Within DFT-PBEsol, NbSiC₂ (space group P3m1) is found to have a density of states within about 0.2 eV of the Fermi level of 0.385 states/eV per atom.

MgPdF4 (space group Cmmm) was studied in r2SCAN+rVV10, where its density of states within about 0.2 eV of the Fermi level equals 0.897 states/eV per atom.

Co₃Ni₂Cu₃Al₈ (space group Pmm2) (at 5 gigapascals) was studied in SevenNet-0 (machine-learned potential), where its volume equals 12.0 Å³/atom.

Within DFT-PBE, Ir₃Al₄ (space group C2/m) (remark: doubtful: the cell's symmetry or starting geometry may have kept it from a lower structure) is found to have an energy of formation of -0.48 eV/atom.

Within rSCAN, pyrochlore-type Sc₂Si₂O₇ (at 6 gigapascals) is found to have a volume of 8.9 Å³/atom. As measured, Sc2Si2O7 (C2/m) at ambient pressure has a volume of 11.47 Å³/atom (diffraction).

Within PBE+D3(BJ), InSn (space group P6₃/mmc) (+0.5% isotropic strain within the (112̄0) plane) is found to have a lowest optical phonon at the zone centre (negative if imaginary) of 71.69 cm⁻¹.

Within MACE-MPA-0 (machine-learned potential), MgLu₄Pd₂Zn (space group R3̄m) is found to have an elastic constant C44 of 23.80 GPa.

Within Tersoff (force field), GeSi₃ (space group Pmc2₁) (strained +6.75% in shear between [001] and [100]) is found to have an energy relative to the unstrained cell of 14.02 meV/atom and a shear stress of 3.186 GPa.

Within DFT-PBE, an atomically thin sheet of WMoSe₄ (biaxially strained in plane by -0.8%) is found to have an ionization energy of 5.17 eV.

Within DFT-PBE, Fe2Pt3Ni3 (space group P4mm) is found to have a net moment of 1.16 μB/atom.

Ti₂CS₂ (space group I4/mmm) was studied in r2SCAN+rVV10, where its volume equals 17.7 Å³/atom.

Within GFN1-xTB (tight binding), In₄As₃P (space group P4̄3m) is found to have a shear modulus (Hill average) of 15.96 GPa, a Young's modulus (Hill average) of 43.73 GPa, an elastic constant C11 of 70.66 GPa, an elastic constant C12 of 48.65 GPa and an elastic constant C44 of 20.49 GPa.

Within DFT-PBEsol, LuS (space group F4̄3m) is found to have a volume of 25.5 Å³/atom. Experiment gives LuS (Fm-3m) a volume of 18.82 Å³/atom (diffraction).

cubic BaTiO3 (space group Pm-3m) (+1.6% biaxial strain in the (001) plane) was studied in PET-OMat-S (machine-learned potential), where its volume equals 13.4 Å³/atom. In the lab, unstrained BaTiO3 (Pm-3m) shows a volume of 12.86 Å³/atom (diffraction).

Ba₃ZrSn₂O₉ (space group P4/mmm) was studied in DFT-PBE, where its calculated smallest direct gap equals 1.885 eV.

α-cristobalite GeO2 (space group P41212) (-0.8% biaxial strain in the (001) plane) was studied in DFT-PBE, where its volume equals 15.5 Å³/atom. When unstrained GeO2 (P42/mnm) is measured, the volume is 9.21 Å³/atom (diffraction).

TiCrO₄ (space group Pmn2₁) was studied in DFT-PBEsol, where its lattice constant a equals 2.910 Å, its lattice constant b equals 9.230 Å, its lattice constant c equals 4.777 Å, its density equals 4.240 g/cm³, its mean distance to the nearest neighbour equals 1.880 Å and its shortest distance from O to its first shell of neighbours equals 1.832 Å.

SiSn (space group Cm) (+2% isotropic strain within the (010) plane) was studied in DFT-PBEsol, where its lattice constant a equals 14.39 Å, its lattice constant b equals 4.156 Å, its lattice constant c equals 7.465 Å, its density equals 4.432 g/cm³, its mean distance to the nearest neighbour equals 2.538 Å and its shortest distance from Si to its first shell of neighbours equals 2.437 Å.

Sr₃HfPb₂O₉ (space group Cmmm) was studied in DFT-PBE, where its hole mass (harmonic mean over directions) equals 1.296 m_e.

NaMg₄LaSb₄ (space group P2/m) (in the NaMg₄LaBi₄ lattice) was studied in DFT-PBEsol, where its mean electron mass equals 0.32 m_e.

HfZr₂O₆ (space group I4/mmm) (at 6 gigapascals) was studied in DFT-PBE, where its calculated band gap equals 3.44 eV.

Within DFT-PBEsol, Li₂CoCl₄ (space group Cmmm) is found to have a longest distance from Co to its first shell of neighbours of 2.409 Å.

Within PBE+D4, RbNaF₂ (space group R3̄m) is found to have a volume of 17.9 Å³/atom.

Within PET-OMAD-S (machine-learned potential), Ag5CuSn2 (space group Pmm2) (-3% biaxial strain in the (100) plane) is found to have a volume of 17.0 Å³/atom.

Within DFT (LDA), a sheet of PtSSe is found to have an electron affinity of 4.66 eV.

cubic Laves phase YRh₂ (-2.25% biaxial strain in (001), no Poisson relaxation) was studied in DFT-PBEsol (remark: doubtful: the k-mesh, or the interpolation on it, may be too coarse), where its density of states within about 0.2 eV of the Fermi level equals 0.519 states/eV per atom.

In₂GaSb₃ (space group P3m1) (ε_[0001] = -3%, uniaxial) was studied in DFT-PBEsol, where its density of states within about 0.2 eV of the Fermi level equals 0.041 states/eV per atom, its energy relative to the unstrained cell equals 6.889 meV/atom and its uniaxial stress, positive in tension equals -2.189 GPa.

Within DFT-PBE, Ge3SiO8 (space group P2/m) is found to have a volume of 9.3 Å³/atom.

Ga5PAs3Sb (space group R3m) was studied in SevenNet-l3i5 (machine-learned potential) (remark: without LO-TO splitting), where its top optical phonon equals 320 cm-1.

GaAlAs₂ (space group Pmc2₁) was studied in DFT-PBEsol, where its shear modulus (Hill average) equals 40.00 GPa and its Young's modulus (Hill average) equals 101.0 GPa.

Ag₄In₂SnSb (space group Pmm2) (at 6 gigapascals) was studied in DFT-PBE, where its longest distance from Sn to its first shell of neighbours equals 3.202 Å and its change in volume equals -8.427 %.

Within DFT-r2SCAN, Ca3NiTa2O9 (space group P-3m1) is found to have a net moment of 0.13 μB/atom.